| formula | symmetry | case | experiment | method | remark | computed Eg^dir [eV] |
|---|---|---|---|---|---|---|
| wurtzite ZnS | P6₃mc, No. 186 | (0001) biaxial strain, ε = -2.4% | unstrained ZnS (2H, P63mc): band gap 3.91 eV (2 K, gap at Gamma) | PBE+D3 | - | 2.221 |
| WMo3S8 | P-6m2 | - | - | rev-vdW-DF2 | - | 1.535 |
| O1-NiO2 | P-3m1 | +1.5% biaxial strain in the (0001) plane, other dimensions held | - | GW (G0W0 from PBE) | - | 1.700 |
| Cd3HgZn2S6 | Cm | - | - | r2SCAN | - | 1.352 |
| rhombohedral In₂AlN₃ | R3, No. 146 | - | - | r2SCAN | - | 1.010 |
| LuAgZnP2 | P3m1 | - | - | AM05 | - | 0.747 |
| rhombohedral Ga₂AlB₃N₆ | R3, No. 146 | - | - | HSE06@PBE | - | 3.530 |
| orthorhombic Ti₂N₂ClBr | Pmm2, No. 25 | - | - | LDA | - | 0.494 |
| Al4N3P | Pm | +0.5% biaxial strain in the (001) plane | - | HSE06@PBE | - | 1.398 |
| spinel MnRh₂O₄ | - | shear strain of +6.75% between the [001] and [110] directions | - | PBE0 | - | 3.506 |
| tetragonal LuTaO₄ | P4̄m2, No. 115 | - | - | GW (G0W0 from PBE) | doubtful | 2.530 |
| tetragonal HfZrO₄ | P4̄m2, No. 115 | +3.6% biaxial strain parallel to (001), zero out-of-plane strain | - | PBE | - | 3.795 |
| trigonal ScGaN₂ | P3m1, No. 156 | - | - | PBEsol | - | 2.424 |
| β-Si3N4 | P63/m | started as P63/m | Si3N4 (cubic spinel, Fd-3m): band gap 4.8 eV (powder, soft X-ray absorption and emission spectroscopy) | HSE06@PBE | - | 6.033 |
| monoclinic InGa₂N₃ | Cm, No. 8 | (001) biaxial strain, ε = +3% | - | PBEsol | - | 0.632 |
| tetragonal Li₂SnWO₆ | P4/m, No. 83 | at 2.5 gigapascals | - | HSE06 | - | 3.773 |